Crystal  Space group  Case  Method  Remark  Calculated direct band gap [eV]  experiment
Zn₂PBr  No. 160  two-dimensional structure, 1 layer  HSE  -  1.275  -
magnesium metasilicate (MgSiO₃)  No. 12  (100) face, 18.5 Å film  GGA-PBEsol  -  4.592  bulk MgSiO3 (enstatite, Pbca): band gap = 8.8 eV (300 K, normal-incidence specular reflectance)
In₃PAsSb(010) slab  No. 8  8.7 Å film  WC  -  1.110  -
B1 magnesium sulfide(110) slab  -  9.2 Å film  PBE+D3(BJ)  -  1.268  -
sinoite (disilicon dinitride oxide)  -  -  GGA-PBE  -  5.186  -
ZnCd₂SeTe₂(112̄0) slab  No. 156  6.6 Å film  GGA-PBEsol  -  1.499  -
ZnMgNF(112̄0) slab  No. 187  3.5 Å film  PW91  -  2.678  -
magnesium metavanadate (MgV₂O₆)  No. 12  (110) face, 12.7 Å film  PBE0  -  4.804  -
MoSSe  No. 8  two-dimensional structure, 3 layers  DFT-LDA  -  1.353  -
Al₂GaInN₄(010) slab  No. 8  4.8 Å film  PBE+D3(BJ)  -  1.081  -
boron phosphide (BP)  No. 194  -  r2SCAN+rVV10  doubtful: the gap is so narrow that the bands may be crossed or inverted  0.268  BP (F-43m): smallest direct gap = 4.25 eV (film, photo- and electroreflectance)
K₂ClI(112̄0) slab  No. 166  6.8 Å film  HSE06@PBE  -  4.569  -
Pb₂SSe(110) slab  No. 123  12.0 Å film  DFT-LDA  -  0.951  bulk PbS0.5Se0.5 (alloy, Fm-3m): band gap = 0.33 eV (300 K)
PbCdO₂(010) slab  No. 11  4.0 Å film  HSE06@PBE  -  3.624  -
Sn₂ZrHfS₈  No. 6  -  HSE06@PBE  -  2.134  -
orthorhombic lead chloride  -  -  HSE06@PBE  -  4.965  band gap = 4.86 eV (orthorhombic, 5 K, from n=1 and n=2 excitons, assumed hydrogenic, exciton series)